DFT results

Crystal & Space group & Case & Functional & Mean atomic volume [Å^3/atom] & experiment \\
\hline
AlFeMo & I4mm, No. 107 & - & RPBE & 13.5 & - \\
HgCu2SiSe4 & I-4, No. 82 & at a pressure of 1 GPa & PBE+D3 & 22.8 & - \\
Al6Ru3Ti & Amm2, No. 38 & (010) in-plane biaxial strain of -1% & DFT-r2SCAN & 13.9 & - \\
Zr2CaBaO6 & P4/mmm, No. 123 & starting from P4/mmm structure 1 & DFT-PBE & 14.8 & - \\
Sn5SSe4 & R-3m, No. 166 & (0001) in-plane biaxial strain of +1% & DFT-PBEsol & 26.0 & - \\
Mg3LaSi2 & P6/mmm, No. 191 & - & DFT-PBEsol & 21.4 & - \\
SbAs (antimony arsenide) & Pm-3m, No. 221 & - & DFT-PBE & 23.0 & SbAs (R-3m): volume 25.35 Å³/atom (diffraction) \\
AlW2N3 & P-6m2, No. 187 & - & SevenNet-0 (machine-learned potential) & 9.9 & - \\